First-principles data

Within r²SCAN, AlTaO4 (Cm, monoclinic) (on the lattice of VTaO4) (remark: doubtful) is found to have a hole effective mass (harmonic mean over directions) of 1.325 m_e.
AlInN2 (P-4m2) was studied in PBEsol, where its calculated E_g^dir equals 1.109 eV. As measured, Al0.5In0.5N (alloy, wurtzite, P63mc) has an optical gap of 2.56 eV (film, sputtered on sapphire, degenerate n-type 10^20-10^21 cm-3, Burstein-Moss shifted).
Within EAM (force field), ordered W0.125Mo0.875 (P2/m, monoclinic) is found to have a bulk modulus of 276 GPa.
BaRuN2 (R3m) was studied in rev-vdW-DF2, where its mean density of states in a window of roughly ±0.2 eV centred on E_F equals 0.570 states/eV per atom and its mean magnitude of the group velocity on the Fermi surface equals 2.653 10⁵ m/s.
Within r²SCAN, WZrSi2O8 (Pm, monoclinic) (on the lattice of WGeSi2O8) is found to have a mean density of states in a window of roughly ±0.4 eV centred on E_F of 0.177 states/eV per atom.
Within PBEsol, Sr6Ru2ZnO12 (C2/m) (-2.4% biaxial strain in the (001) plane) is found to have an E_strained − E_unstrained of 12.86 meV/atom and a ⟨σ_∥⟩ (tension positive) of -6.497 GPa.
La2LuNbO7 (Ama2, orthorhombic) was studied in MACE-MPA-0 (machine-learned potential) (remark: without LO-TO splitting), where its highest optical phonon frequency at Γ equals 827 cm⁻¹.
Within RPBE, a sheet of GeSb2S4 (+0.5% biaxial strain in its plane) (remark: doubtful) is found to have an electron affinity (EA) of 4.82 eV.
A 2D form of Bi2Te2Se (on the lattice of Bi2Te2S) was studied in PBE (remark: doubtful), where its VBM depth below vacuum equals 5.35 eV.
Within PET-OMAD-S+D3(BJ) (machine-learned potential), SrHfSb2Te2 (P4mm, tetragonal) (-0.75% biaxial strain in the (100) plane) is found to have a lowest zone-center optical phonon frequency (negative if imaginary) of 57.96 cm⁻¹.
Within SevenNet-0 (machine-learned potential), NbSi7C8 (Cm, monoclinic) is found to have a G_H of 99.32 GPa, a polycrystalline Young's modulus (Hill) of 254.7 GPa, a Poisson's ratio (Hill) of 0.282, an isotropic aggregate V_P of 9.451 km s⁻¹, an isotropic aggregate V_S of 5.207 km s⁻¹ and a Debye temperature derived from elastic moduli of 778.6 K.
Within PBEsol, tetragonal WSi2 (I4/mmm) (-2.4% uniaxial strain along [110]) is found to have a lowest zone-center optical phonon frequency (negative if imaginary) of 253.3 cm⁻¹.
Within PBE+D3(BJ), Sn3MgO4 (Amm2, orthorhombic) (+1.6% biaxial strain in the (001) plane) is found to have an a of 3.968 Å, a lattice parameter b of 7.668 Å, a c lattice constant of 9.267 Å, a theoretical density of 5.234 g cm⁻³, a ⟨d_NN⟩ of 2.125 Å and a minimum first-shell coordination distance d_min of O of 2.013 Å.
Within r²SCAN, Sn (Fm-3m, cubic) (+2.4% uniaxial strain along [111]) is found to have a mean density of states in a window of roughly ±0.2 eV centred on E_F of 0.498 states/eV per atom and a mean magnitude of the group velocity on the Fermi surface of 15.88 10⁵ m/s.
Within PBE, GaN (+1.2% biaxial strain in the (11-20) plane) is found to have a volume per atom of 12.0 Å³ per atom. In the lab, unstrained GaN (P63mc) shows a volume of 11.52 Å³/atom (diffraction).
ordered AlAs0.5Sb0.5 (P3m1, trigonal) was studied in LDA+SOC, where its elastic modulus C44 equals 26.66 GPa, its Poisson's ratio (Hill) equals 0.277, its estimated Vickers hardness (empirical correlation) equals 5.035 GPa, its isotropic aggregate V_P equals 5.122 km s⁻¹, its isotropic aggregate V_S equals 2.846 km s⁻¹ and its Debye temperature derived from elastic moduli equals 321.6 K.
Within RPBE, Li6NAs (P-6m2, hexagonal) is found to have a hole effective mass (harmonic mean over directions) of 0.433 m_e.
AlAs (+0.5% biaxial strain in the (001) plane) was studied in GLLB-SC, where its calculated bandgap energy equals 2.52 eV. Measurements on unstrained AlAs (F-43m) find a band gap of 2.16 eV.
Within LDA, CuAu-I Ga0.5Al0.5As (+2% uniaxial strain along [001]) is found to have an a of 3.958 Å, a c lattice constant of 5.736 Å, a theoretical density of 4.556 g cm⁻³, a ⟨d_NN⟩ of 2.442 Å, a minimum first-shell coordination distance d_min of Al of 2.447 Å and a largest Al–ligand distance in the first coordination shell of 2.447 Å.
Ge3TiO8 (P2/m, monoclinic) was studied in r²SCAN, where its calculated bandgap energy equals 1.84 eV.
Ag3CdNiSe4 (P-43m, cubic) (spins alternating (111) planes) was studied in PBE (remark: doubtful), where its energy with respect to the ferromagnetically initialized state equals 2.14 meV per Ni atom.
Ag6AsPS6 (R3, rhombohedral) (+2.4% uniaxial strain along [0001], other dimensions held) was studied in r²SCAN, where its calculated E_g^dir equals 1.906 eV.
Within PBE, ordered Sc0.25In0.25Al0.5N (P3m1, trigonal) (-3% biaxial strain in the (10-10) plane) is found to have an average ε_∞ of 5.832 and a long-wavelength refractive index n_∞ averaged over polarisation directions of 2.415.
Within PBE, AsSbO4 (Pnna, orthorhombic) is found to have a lowest zone-center optical phonon frequency (negative if imaginary) of -78.53 cm⁻¹.